DD-r²SCANH with spin-orbit coupling gives trigonal ThTe2 [P-3m1, no. 164] a calculated bandgap of 2.15 eV.

HSE06 hybrid DFT gives triclinic ZnGaAlTeSe3 [P1, no. 1] a calculated bandgap of 2.62 eV.

HSE06 hybrid DFT gives monoclinic Gd8RuTa7O32 [C2, no. 5] a calculated bandgap of 2.73 eV.

r²SCANh gives triclinic Cu16HgIn8Al8S31 [P1, no. 1] a calculated bandgap of 1.18 eV.

r2SCAN meta-GGA gives hexagonal Hf5CuGe3 [P6_3/mcm, no. 193] a calculated bandgap of 0.00 eV.

HSE06 hybrid DFT gives orthorhombic La3Sb2N [Pnma, no. 62] a calculated bandgap of 0.18 eV.

HSE06 hybrid DFT predicts that CuMg30GaV16O72 [P3] has a calculated bandgap of 2.07 eV.

HSE06 hybrid DFT gives orthorhombic Ba2SrO3 [Immm, no. 71] a calculated bandgap of 3.54 eV.

HSE06 hybrid DFT gives monoclinic ordered GeTe0.5Se0.5 [C2/m, no. 12] a calculated bandgap of 0.00 eV.

DD-r²SCANH with spin-orbit coupling predicts that trigonal BiRhWO6 [P3, no. 143] has a calculated bandgap of 2.27 eV.

r2SCAN meta-GGA gives LiBeSb [F-43m] a calculated bandgap of 1.28 eV.

DD-RSH-CAM with spin-orbit coupling gives hexagonal ordered Ge0.25Si0.75C [P6_3mc, no. 186] a calculated bandgap of 3.43 eV.

r²SCANh predicts that monoclinic Cu5InSi2Se8 [C2, no. 5] has a calculated bandgap of 1.11 eV.

HSE06 hybrid DFT gives rhombohedral Ba7PoS6 [R-3, no. 148] a calculated bandgap of 2.65 eV.

HSE06 hybrid DFT predicts that orthorhombic NH4AgZn2F6 [Pmn2_1, no. 31] has a calculated bandgap of 4.40 eV.

HSE06 hybrid DFT gives Ca2ZnN2 [I4/mmm] a calculated bandgap of 1.65 eV. Measurements on it find a band gap of 1.6 eV (crystalline Ca2ZnN2, powder).

HSE06 hybrid DFT gives tetragonal Ag8PbMg25In6Te40 [P-4, no. 81] a calculated bandgap of 0.43 eV.

r²SCANh gives triclinic Sr4La2Bi2Mg3NiTa2Sb2O24 [P-1, no. 2] a calculated bandgap of 4.47 eV.

HSEsol gives triclinic Sr7Sn23Sb2O32 [P1, no. 1] a calculated bandgap of 0.86 eV.

r²SCAN+rVV10 gives tetragonal HfNi12In2Ga13 [I-4m2, no. 119] a calculated bandgap of 0.00 eV.

HSE06 hybrid DFT predicts that monoclinic ordered V2W0.5Mo1.5O11 [Cc, no. 9] has a calculated bandgap of 2.47 eV.

DD-r²SCANH with spin-orbit coupling gives Hf2Ta2O9 [Ima2] a calculated bandgap of 4.62 eV.

HSE06+D3 predicts that CsNa2Sb [Fm-3m] has a calculated bandgap of 1.24 eV.

r2SCAN meta-GGA gives monoclinic Sc5Se6S2 [P2_1, no. 4] a calculated bandgap of 0.00 eV.